Calculated properties

* α-quartz SiO2 (P3221): HSE calculated Eg^dir 8.08 eV; vs observed: SiO2 (P42/mnm): optical gap = 8.75 eV (single crystal, 290 K, optical absorption threshold)
* Na2CdS2 (Ibam, No. 72): r²SCAN+rVV10 net magnetization 0.00 Bohr magnetons per atom
* CsNdHgSe3 (Cmcm, No. 63): HSE (remark: 4f moments left out) net magnetization 0.00 Bohr magnetons per atom
* Bi2Te3-type indium sesquitelluride (R-3m, No. 166): r²SCAN+rVV10 D_calc 6.57 g cm⁻³, energy relative to competing phases 50 meV/atom, cohesion energy 2.93 eV/atom, DOS at the Fermi level 0.22 per eV per atom; vs observed: In2Te3 (F-43m): cohesive energy = 2.72 eV per atom (heats of formation); In2Te3 (sphalerite, F-43m): density = 5.8 g/cm³ (high-temperature form)
* calcium carbodiimide (R-3m, No. 166): BSE on r²SCAN C K-edge XLD 20.80 Mb, BSE core-exciton binding energy of the first C K-edge peak 3.4 eV
* LiRuIn2 (Fm-3m, No. 225): GGA-PBEsol calculated energy gap 0.00 eV
* RbAuTe2 (P4/mbm): r²SCAN+rVV10 net magnetization 0.00 Bohr magnetons per atom
* TiVB4 (P6/mmm, No. 191): r²SCAN with the coupling to phonons linear specific heat coefficient γel (r2SCAN, incl. any SOC correction) 5.74 mJ/(mol K²)